Simulation summary

With DFT (r2SCAN), we obtain for the Ta-Pt compound TaPt3 (Fmmm) an average volume per atom of 16 Å3/atom. When TaPt3 (Pmmn) is measured, the volume is 15.39 Å³/atom (diffraction).

Calculations on La3YS6 (P3m1) with hybrid DFT (HSE06) yield an average volume per atom of 26 Å3/atom.

Calculations on the V-Cr-W compound V3Cr2W7 (Immm) with BEEF-vdW yield an average volume per atom of 15 Å3/atom.

With DFT-PBEsol, we obtain for Ta2Mo2CN (P-3m1) an average volume per atom of 13 Å3/atom.

With HSE12, we obtain for LiCuSc2Te4 (lithium copper scandium telluride) (I-42m) an average volume per atom of 32 Å3/atom.

Calculations on SrCaAuSb (I-4m2) with hybrid DFT (HSE06) yield an average volume per atom of 29 Å3/atom.

With DFT-PBEsol, we obtain for CdAlAsO (Pca2_1) an average volume per atom of 19 Å3/atom.

With DFT (r2SCAN), we obtain for ordered Ba0.5Ca0.5 (Fd-3m) an average volume per atom of 52 Å3/atom.